First-principles data

r2SCAN meta-GGA predicts that SrCrO4 (P21/c) has a κL along the highest-κ direction at 300 K (r2SCAN, BTE) of 1.63 W/mK.
r2SCANh gives LiBO2 (I-42d) a static k value of 8.
HSE06 hybrid DFT predicts that monoclinic Bi3SbSe6 (P21/m, No. 11) has a calculated minimum direct energy gap of 1.50 eV.
r2SCAN meta-GGA predicts that hexagonal BaOSeZn (P63mc, No. 186) has a r2SCAN phonon thermal conductivity in the a direction at 300 K from Boltzmann transport theory of 3.83 W/mK, a lattice thermal conductivity along the b axis at 300 K (BTE, r2SCAN) of 3.83 W/mK, a κL,c(300 K) from DFT (r2SCAN) + phonon BTE of 2.47 W/mK, a phonon mean free path at which the normalized cumulative κL reaches 0.5 (BTE with r2SCAN, T = 300 K) of 15.2 nm, a Tr(κL)/3 of the isotopically pure material at 300 K (BTE, r2SCAN functional) of 3.42 W/mK and a 4-phonon to total scattering rate ratio for heat-carrying modes (phonon BTE, r2SCAN, 300 K) of 10.2 %.
DD-RSH-CAM with spin-orbit coupling predicts that monoclinic CaO5SiSn (C2/c, No. 15) has a calculated band gap Eg of 7.2 eV.
strained cells' levels (r2SCAN, without spin-orbit coupling) predicts that Sr5Sn2P6 (Pbam) has a deformation potential constant for holes of 3.3 eV.
Boltzmann equation in r2SCAN gives SrGa(BO3)F2 (P-62c) an off-diagonal fraction κOD/κL at 300 K (BTE, r2SCAN) of 29.29 %, a κL anisotropy (max/min) at 300 K from the r²SCAN phonon BTE of 1.54, a κ_lat along the lowest-conductivity axis (T = 300 K, BTE, r²SCAN) of 1.06 W/mK, a mean relative phonon linewidth at 300 K (BTE, r2SCAN) of 6.39 % and an average κL (r2SCAN, 300 K) of 1.25 W/mK.
r2SCAN meta-GGA gives tetragonal Ga2SiTe (I-42d, No. 122) a Debye velocity vD of 3.02 km s⁻¹, a maximum sound velocity over all directions of 4.95 km s⁻¹, a lowest elastic wave velocity along any direction of 2.29 km s⁻¹, a longitudinal acoustic impedance of the polycrystalline aggregate of 22.3 MRayl and a Cahill's glass limit of the phonon thermal conductivity at 300 K of 0.61 W/mK.
r2SCAN meta-GGA gives tetragonal HfSnY (P4/nmm, No. 129) an E_f of -0.6 eV per atom.
r2SCAN meta-GGA predicts that NiV3S6 (P-1) has a bulk modulus B0 of 65 GPa.
r2SCAN+U gives triclinic CuGe4O12Y2 (P-1, No. 2) a shear modulus of 44 GPa and an elastic modulus (E) of 115 GPa.
r2SCAN+rVV10 gives BiIn4Te3 (Pm-3m) a crystal density of 7.35 g/cm3, an energy relative to competing phases of 29 meV/atom, a cohesive energy Ec of 2.89 eV per atom and a total density of states (TDOS) at EF of 0.36 per eV per atom.
r2SCAN meta-GGA predicts that eta-Al2NiOTi3 has a volume per atom of 13 Å³/atom. As measured, Al2NiOTi3 (Fd-3m) has a volume of 13.16 Å³/atom (diffraction).
r2SCAN meta-GGA gives the (01-12) surface of Si2BP (R3m) a surface energy σ of 1.0 J m-2.
r2SCAN meta-GGA gives tetragonal CdGeRb2Te4 (I-42m, No. 121) a net magnetization of 0.0 μB per atom.
G0W0 with spin-orbit coupling gives trigonal Ga2Mg2S3Se2 (P-3m1, No. 164) a calculated band gap Eg of 3.0 eV.
AMSET without the carriers' screening of phonons (r2SCAN's bands fitted to HSE06's, with spin-orbit coupling) predicts that tetragonal CdGeIn2N4 (I-42m, No. 121) has an AMSET hole drift mobility at T = 300 K of 73 cm²/Vs, a maximum p-type power factor at 300 K from AMSET of 18.2 μW/(cm K²), an AMSET-predicted Seebeck coefficient α at nh = 10¹⁹ cm⁻³ and T = 300 K of 327 μV K⁻¹, a p-type zT_max at 300 K for an assumed κ_lat of 0.32, a μh (AMSET, 300 K, second-best axis) of 53 cm²/Vs and an inverse hole lifetime due to polar phonons in the impurity-free crystal at 300 K of 23.2 per ps.
r2SCAN, quasi-harmonic to first order predicts that YNiGe (Pnma) has a r2SCAN-calculated average linear thermal expansivity at T = 300 K of 12.5 10⁻⁶/K, an average linear thermal expansion coefficient from 300 to 1000 K calculated with r2SCAN of 13.0 10⁻⁶/K, an average Grüneisen parameter at 300 K (r2SCAN) of 1.81 and an αV BT (300 K, r²SCAN) of 4.09 MPa/K.
r2SCAN meta-GGA predicts that monoclinic AlCdCuTe3 (Cc, No. 9) (temperature: 300) has a κL along the highest-κ direction at 300 K (r2SCAN, BTE) of 5.17 W/mK, a Tr(κL)/3 of the isotopically pure material at 300 K (BTE, r2SCAN functional) of 4.57 W/mK, a 4-phonon to total scattering rate ratio for heat-carrying modes (phonon BTE, r2SCAN, 300 K) of 14.5 %, a phonon mean free path at which the normalized cumulative κL reaches 0.5 (BTE with r2SCAN, T = 300 K) of 168.9 nm, a r2SCAN phonon thermal conductivity in the a direction at 300 K from Boltzmann transport theory of 4.68 W/mK and a lattice thermal conductivity along the b axis at 300 K (BTE, r2SCAN) of 4.17 W/mK.
r2SCAN meta-GGA predicts that AgCuHgSnS4 (I-4) has a crystal density of 5.61 g/cm3, an energy relative to competing phases of 2 meV/atom and a cohesive energy Ec of 3.14 eV per atom.
linear response in r2SCAN predicts that CGaMo2 MAX phase (P63/mmc, No. 194) has a λe-ph of 0.86.
r2SCAN meta-GGA predicts that orthorhombic La2O5Ti has a clamped-ion permittivity ε∞ computed with the r2SCAN functional of 4.24.
r2SCAN meta-GGA gives cubic Cu3NdNi4O12 (Im-3, No. 204) a bulk modulus B0 of 222 GPa.
r2SCAN meta-GGA gives orthorhombic GaO6Y3 (Cmc21, No. 36) a κL along the highest-κ direction at 600 K (r2SCAN, BTE) of 3.71 W/mK.